DFT results

SrAlGeH in P3m1
functional: AFQMC on cohesion (with the RPA's size correction)
AFQMC atomization energy per atom: 3.48 eV atom⁻¹
relative correlation contribution to the cohesive energy: 37 %

Ce$_{2}$MnN$_{3}$ in Immm
functional: the Hubbard-I limit (on PBEsol, with multiplets scaled to measurement)
f-ion oxidation state (Hubbard-I): 3
Hubbard-I excitation energy for fⁿ → fⁿ⁺¹ + valence-band hole: 5.5 eV

monoclinic double perovskite strontium gadolinium tantalate
functional: r²SCAN
density: 7.05 g/cm^3
energy relative to competing phases: -31 meV per atom
cohesion energy: 6.68 eV atom⁻¹

Si$_{3}$C$_{5}$ in P-43m
functional: r²SCAN
V/N: 9.2 Å³/atom

Be$_{2}$P$_{3}$O$_{6}$F$_{7}$ in R32
functional: r²SCAN
V/N: 19.1 Å³/atom

CaPt3 in Pm-3m
functional: r²SCAN
V/N: 16.8 Å³/atom

KNiCl3 in Pm-3m
functional: r2SCAN+rVV10
magnetic moment: 0.00 μ_B/atom

Ra3PdSe5 in P21/m
functional: r2SCAN+rVV10
heat of formation: -1.54 eV atom⁻¹

Hg3ReO6 in P-1
functional: r2SCAN+rVV10
shear modulus of elasticity: 8.6 GPa
modulus of elasticity: 23.7 GPa

MnWMoO$_{7}$ in R3
functional: r2SCAN+U
heat of formation: -2.05 eV atom⁻¹

ferroelectric barium aluminate
functional: HSE06
computed minimum direct band gap: 5.88 eV
density: 4.08 g/cm^3
energy relative to competing phases: -25 meV per atom
measured: optical gap 6.5 eV (roughly, at 10 K, by ultraviolet excitation spectroscopy, on a powder)

orthorhombic LuGaO$_{3}$
functional: LDA
static relative permittivity: 18.7

LaIrH$_{6}$ in Pa-3
functional: r²SCAN
computed band-gap energy: 3.06 eV

BiSiS$_{3}$ in P2$_{1}$/c
functional: r2SCAN+rVV10
V/N: 22.9 Å³/atom

herbertsmithite (Cu$_{3}$Zn(OH)$_{6}$Cl$_{2}$)
functional: r²SCAN
remark: the magnetic order is undecided
magnetic moment: 0.00 μ_B/atom

Sc$_{2}$Hf$_{5}$O$_{13}$ in P1
functional: r²SCAN
heat of formation: -3.77 eV atom⁻¹

LaN (lanthanum nitride) in Pnma
functional: optB88-vdW
heat of formation: -1.53 eV atom⁻¹
measured: LaN (Fm-3m): formation enthalpy -1.56 eV/atom (298 K)

SrCa(CO$_{3}$)$_{2}$ in R-3
functional: r²SCAN
V/N: 13.3 Å³/atom
measured: SrCa(CO3)2 (Pmc21): volume 12.24 Å³/atom (diffraction)

ZrFe$_{4}$Al$_{8}$ in I4/mmm
functional: r²SCAN
magnetic moment: 0.49 μ_B/atom

Na3ScF6 in P21/c
functional: HSE06
computed minimum direct band gap: 9.33 eV

Ba$_{2}$BiF in Cmcm
functional: r2SCAN+rVV10
V/N: 34.7 Å³/atom

KNa$_{2}$AuO$_{2}$ in Pnnm
functional: r2SCAN+rVV10
bulk elastic modulus: 38 GPa

PdSBr in C2/m
functional: optB86b-vdW
density: 5.30 g/cm^3
energy relative to competing phases: 16 meV per atom

TlAgCa2O4 in Cmmm
functional: r²SCAN
magnetic moment: 0.00 μ_B/atom

MgF$_{2}$·4H$_{2}$O in I4/m
functional: DD-r2SCANH
difference between the lowest direct and fundamental band gaps (E$_{dir}$ − E$_{g}$) in DD-r2SCANH: 0.09 eV

AuSnF$_{8}$ in P1, non-spin-polarized
functional: r²SCAN
V/N: 14.0 Å³/atom

K4ZnAs2 in R-3m
functional: HSE06
magnetic moment: 0.00 μ_B/atom

Rb$_{4}$BeP$_{2}$ in R-3m
functional: HSE06
computed band-gap energy: 1.68 eV

RbOH (rubidium hydroxide) in Pbcm
functional: r²SCAN
heat of formation: -1.39 eV atom⁻¹
measured: RbOH (P21/m): formation enthalpy -418.2 kJ/mol (298.15 K)

MgPtO$_{2}$(OH)$_{2}$ in Pm
functional: HSE06+D3
computed minimum direct band gap: 3.99 eV
density: 7.20 g/cm^3
energy relative to competing phases: -15 meV per atom

LiMg$_{2}$MnO$_{4}$ in C2/m
functional: GGA-PBE
heat of formation: -2.19 eV atom⁻¹

orthorhombic yttrium chromite
functional: r2SCAN+U
magnetic moment: 0.00 μ_B/atom